formula & symmetry & experiment & functional & atomic volume [Å³/atom] \\
\hline
Ti$_{5}$RhSb$_{2}$ & I4/mcm, #140 & volume 18.26 Å³/atom (diffraction) & r2SCAN+rVV10 & 18 \\
FePt$_{8}$Ga$_{7}$Sn$_{8}$ & F$\bar{4}$3m, #216 & - & DFT (r2SCAN) & 20 \\